HISS run on L12 TiPd3 [Pm-3m] finished: volume = 15 A^3/atom [lab value: volume 13.94 Å³/atom (diffraction)]
r2SCAN+D3(BJ) run on YInO3 [Pnma], biaxially strained by -0.8% in the (010) plane finished: volume = 13 A^3/atom [lab value: unstrained YInO3 (P63cm): volume 13.86 Å³/atom (diffraction)]
DFT (r2SCAN) run on AgAuZnGeTe4 [I-4] finished: volume = 30 A^3/atom
hybrid DFT (HSE06) run on Mg6CdZnS8 [P4/mmm] finished: volume = 18 A^3/atom
DFT-PBEsol run on AuSnSb2 [Cmmm] finished: volume = 25 A^3/atom
r2SCAN+D3(BJ) run on BeZn2CdSeTe3 [Pm], at 8 GPa finished: volume = 24 A^3/atom
rVV10 run on InGaS2Se [Cmc21], -0.75% [010] uniaxial strain finished: volume = 24 A^3/atom
DFT-PBEsol run on Na2GaAlO4 [I-4] finished: volume = 13 A^3/atom
rigid-ion Morse (force field) run on BaSr5Ni2O8 [C2] finished: volume = 17 A^3/atom
DFT-PBEsol run on Cs2LiYI6 [Fm-3m] finished: volume = 41 A^3/atom
rVV10 run on GeSe [P3m1] finished: volume = 27 A^3/atom [lab value: GeSe (Pnma): volume 22.91 Å³/atom (diffraction)]
DFT (LDA) run on Cd2ZnO3 [Cc] finished: volume = 14 A^3/atom
DFT-PBEsol run on ZrSi3C4 [P-4m2] finished: volume = 12 A^3/atom
DFT (r2SCAN) run on Ta2VMo2 [R-3m] finished: volume = 16 A^3/atom
SCAN run on GaSb3N3As [P3m1] finished: volume = 20 A^3/atom
hybrid DFT (HSE06) run on TiGaSi [Cmcm], -0.8% [010] uniaxial strain finished: volume = 15 A^3/atom
DFT-PBEsol run on WTaAl6 [C2/m] finished: volume = 15 A^3/atom
rVV10 run on HfMoS3Te [P3m1] finished: volume = 22 A^3/atom
DFT (r2SCAN) run on CsCdBi [P4/nmm] finished: volume = 39 A^3/atom
MACE-MPA-0 (machine-learned potential) run on Cu2SnSTeSe [P21] finished: volume = 24 A^3/atom
r2SCAN+D3(BJ)-ATM run on TaPd2 [I4/mmm] finished: volume = 16 A^3/atom [lab value: TaPd2 (Immm): volume 15.36 Å³/atom (diffraction)]
DFT (r2SCAN) run on Co3Al2Ge2 [Immm], -1% biaxial strain in the (100) plane finished: volume = 13 A^3/atom
DFT (r2SCAN) run on NbCo2Cu [Fm-3m], biaxially strained by -1.5% in the (001) plane finished: volume = 12 A^3/atom
HSE06+D3(BJ) run on MgAcSnBr [R-3m] finished: volume = 31 A^3/atom